Computed values

Task: estimate the DFT-r2SCAN result for cubic Ni<sub>3</sub>N<sub>4</sub> in Fd-3m (using the Ni<sub>3</sub>O<sub>4</sub> cell parameters).
Answer: density of states within about 0.4 eV of the Fermi energy 0.575 states/eV per atom

Task: estimate the DFT-PBE result for Ag11CuSn4 in Amm2.
Answer: density of states within about 0.4 eV of the Fermi energy 0.273 states/eV per atom

Task: estimate the DFT (LDA) result for NbWV2O8 in Cmm2 (spins ferromagnetic).
Answer: density of states within about 0.4 eV of the Fermi energy 0.496 states/eV per atom, spin polarisation of the electronic states near the Fermi level 5.03 % and max. atomic spin moment m<sub>s</sub> 0.925 Bohr magnetons

Task: estimate the PBEsol+SOC result for hexagonal SnLiSr in P6<sub>3</sub>/mmc (+1.5% equibiaxial strain in (0001), other strain components zero) (remark: doubtful).
Answer: density of states within about 0.4 eV of the Fermi energy 0.222 states/eV per atom

Task: estimate the LAK result for trigonal Pb<sub>3</sub>Si<sub>5</sub>C<sub>4</sub> in P3m1.
Answer: density of states within about 0.4 eV of the Fermi energy 0.180 states/eV per atom

Q: What does PBE+D3(BJ) give for orthorhombic VAsCl in Amm2 (-0.8% [001] uniaxial strain)?
A: The density of states within about 0.4 eV of the Fermi energy is 0.701 states/eV per atom, the max. atomic spin moment m<sub>s</sub> is 1.305 Bohr magnetons, the ΔE vs. the undeformed cell is 0.267 meV/atom and the uniaxial stress (+ tensile, − compressive) is -0.603 GPa.

Q: What does DFT (LDA) give for Hf3Nb2O10 in I4/mmm?
A: The density of states within about 0.4 eV of the Fermi energy is 0.547 states/eV per atom.

Task: estimate the SCAN result for monoclinic SnSi<sub>2</sub> in C2/m (-1% [001] uniaxial strain).
Answer: density of states within about 0.4 eV of the Fermi energy 0.124 states/eV per atom

Task: estimate the DFT-PBE result for monoclinic ordered Sn<sub>0.25</sub>Si<sub>0.25</sub>Ge<sub>0.5</sub> in Cm (ordering with Cm symmetry, 44% of pairs unlike).
Answer: density of states within about 0.4 eV of the Fermi energy 0.082 states/eV per atom and energy relative to the Cm ordering with 61% unlike pairs 17.51 meV/atom

Q: What does RPBE give for NbMo2N3 in P-6m2?
A: The density of states within about 0.4 eV of the Fermi energy is 0.438 states/eV per atom.

Q: What does DFT-PBEsol give for Fe2TeO6 in P42/mnm (spins ferromagnetic)?
A: The density of states within about 0.4 eV of the Fermi energy is 0.469 states/eV per atom, the spin polarisation of the electronic states near the Fermi level is -49.52 % and the max. atomic spin moment m<sub>s</sub> is 1.054 Bohr magnetons.
Experiment gives Fe2TeO6 (P42/mnm) an ordered moment of 4.35 μB (for Fe, 3 K, neutron powder diffraction).

Q: What does DFT (LDA) give for monoclinic Ni<sub>3</sub>PdRu<sub>4</sub>Si<sub>4</sub> in Pm?
A: The density of states within about 0.4 eV of the Fermi energy is 0.736 states/eV per atom.